Simulation summary

When SrNi4Zn8 in I4/mmm is calculated with r2SCAN meta-GGA, the volume is 14 Å³ per atom. When Bi7Sb in Cm is calculated with r²SCAN+rVV10, the volume is 35 Å³ per atom. When TiRh4Ir in Cmmm is calculated with r2SCAN meta-GGA, the volume is 14 Å³ per atom. When TlCdGaF6 in Imma is calculated with r2SCAN meta-GGA, the volume is 15 Å³ per atom. When ZrNbMo14 in Cmmm is calculated with r2SCAN meta-GGA, the volume is 16 Å³ per atom. When C6H18MgN4O12S2 in P-1 is calculated with r²SCAN+rVV10, the volume is 9 Å³ per atom. Experiment gives it a volume of 9.91 Å³/atom (298 K, diffraction). We ran r2SCAN meta-GGA on MgZnHfO4 in Imma and found that its volume is 12 Å³ per atom. We ran r2SCAN meta-GGA on Ni2P (dinickel phosphide) in Fm-3m and found that its volume is 12 Å³ per atom. Experiment gives Ni2P (P-62m) a volume of 11.17 Å³/atom (diffraction). We ran r2SCAN meta-GGA on SrPt2Si in P6222 and found that its volume is 20 Å³ per atom. When C20H13N3OS in P-1 is calculated with r²SCAN+rVV10, the volume is 10 Å³ per atom. We ran r2SCAN meta-GGA on NaAgP2O6 in C2/c and found that its volume is 12 Å³ per atom. We ran r²SCAN+rVV10 on C12H25NO13 in P1 and found that its volume is 8 Å³ per atom. When Sc3IrB7 in Cmcm is calculated with r2SCAN meta-GGA, the volume is 10 Å³ per atom. When C11H10ClCuN3O2 in P-1 is calculated with r²SCAN+rVV10, the volume is 10 Å³ per atom. We ran r²SCAN+rVV10 on CuAs2F8 in C2/m and found that its volume is 15 Å³ per atom. When TiCu4ZnGa2 in P4/mmm is calculated with r2SCAN meta-GGA, the volume is 13 Å³ per atom. When Sr2NpHfO6 in C2/m is calculated with r²SCAN+U, the volume is 15 Å³ per atom. When SrLa2In9 in P4/mmm is calculated with r2SCAN meta-GGA, the volume is 27 Å³ per atom. When Mg5Au3 in I4/mcm is calculated with r2SCAN meta-GGA, the volume is 19 Å³ per atom. When OsC4O4Cl2 (osmium tetracarbonyl dichloride) in P42/mnm is calculated with r²SCAN+rVV10, the volume is 17 Å³ per atom. Measurements on it find a volume of 17.81 Å³/atom (diffraction). We ran r²SCAN+rVV10 on MgZn3Te4 in I-42m and found that its volume is 29 Å³ per atom. We ran r2SCAN meta-GGA on Sc2Au3Ga5 in Cmc21 and found that its volume is 18 Å³ per atom. When Mg2NiPd in P4/mmm is calculated with r2SCAN meta-GGA, the volume is 15 Å³ per atom. When half-Heusler ScAuSn in F-43m is calculated with r2SCAN meta-GGA, the volume is 23 Å³ per atom. As measured, it has a volume of 22.04 Å³/atom (diffraction). We ran r2SCAN meta-GGA on UCuP2 in I4/mmm and found that its volume is 17 Å³ per atom. We ran r²SCAN+rVV10 on Ba4RhO2 in Cmcm and found that its volume is 26 Å³ per atom. We ran r²SCAN+U on SrCuF4 in Cmc21 and found that its volume is 14 Å³ per atom. When SrCuF4 (I4/mcm) is measured, the volume is 14.16 Å³/atom (diffraction). We ran r2SCAN meta-GGA on CaCu4Al in Cmmm and found that its volume is 15 Å³ per atom. When Pd6InSb in P4/mmm is calculated with r2SCAN meta-GGA, the volume is 16 Å³ per atom. We ran r2SCAN meta-GGA on MgPtAl3 in Pnma and found that its volume is 18 Å³ per atom. When AcUN3 in Pm-3m is calculated with r2SCAN meta-GGA, the volume is 16 Å³ per atom. When K2ZnPo2 in Ibam is calculated with r²SCAN+rVV10, the volume is 37 Å³ per atom.